Within DFT (PBEsol), rock-salt CoO ((110) biaxial strain, ε = +0.8%) (remark: not the ground state) is found to have a volume of 9.0 Å³/atom. Measurements on unstrained CoO (Fm-3m) find a volume of 9.68 Å³/atom (diffraction).
Within SevenNet-0 (machine-learned potential), trigonal AlFeMn7Ta3 (P3m1, No. 156) is found to have a volume of 12.9 Å³/atom.
Fe5RhPd2 (I4/mmm) was studied in DFT (PBEsol), where its volume equals 12.7 Å³/atom.
rhombohedral PtS6Se2Zr3 (R-3m, No. 166) (+0.8% uniaxial deformation along [0001]) was studied in HSE06 hybrid DFT, where its volume equals 23.4 Å³/atom.
Bi2Ge2O7 (Fd-3m) was studied in DFT (PBEsol), where its volume equals 12.0 Å³/atom.
Within HISS, rhombohedral F6InRu (R-3m, No. 166) (remark: not the ground state) is found to have a volume of 17.2 Å³/atom.
Within optB88-vdW, CuHSe (Ama2) is found to have a volume of 15.5 Å³/atom.
Within r2SCAN meta-GGA, Heusler AlCo2Nb (Fm-3m, No. 225) is found to have a volume of 13.1 Å³/atom.
rhombohedral As2Ba3Be3H3P (R3, No. 146) ((10-10) biaxial strain, ε = +0.8%) was studied in HSE06 hybrid DFT, where its volume equals 18.1 Å³/atom.
orthorhombic Fe2Pd6V (Fmmm, No. 69) (-1% uniaxial deformation along [001]) was studied in DFT (PBEsol) (remark: doubtful), where its volume equals 13.7 Å³/atom.
rhombohedral S6Se2Sn3Ti (R-3m, No. 166) was studied in AM05, where its volume equals 23.5 Å³/atom.
Within GAM, tetragonal SrTe3 (P-421m, No. 113) is found to have a volume of 37.2 Å³/atom.
Within DFT (PBEsol), rhombohedral CsIO3 (R3m, No. 160) ((0001) biaxial strain, ε = -2.4%) is found to have a volume of 18.9 Å³/atom. In experiments on unstrained CsIO3 (R3m), the volume is 20.37 Å³/atom (296 K, diffraction).
orthorhombic F2TeTh (Pmmn, No. 59) was studied in r2SCAN meta-GGA, where its volume equals 19.5 Å³/atom.
famatinite Cu3SbS4 (I-42m) was studied in r2SCAN meta-GGA, where its volume equals 19.4 Å³/atom. Experimentally, Cu3SbS4 (I-42m) has a volume of 19.55 Å³/atom (diffraction).
Within vdW-DF2, orthorhombic ordered Sr0.5Ca0.5Ag2GeS4 (P222, No. 16) (remark: doubtful: it relaxed to a cell whose proportions differ from the given one's by over 8%) is found to have a volume of 25.0 Å³/atom.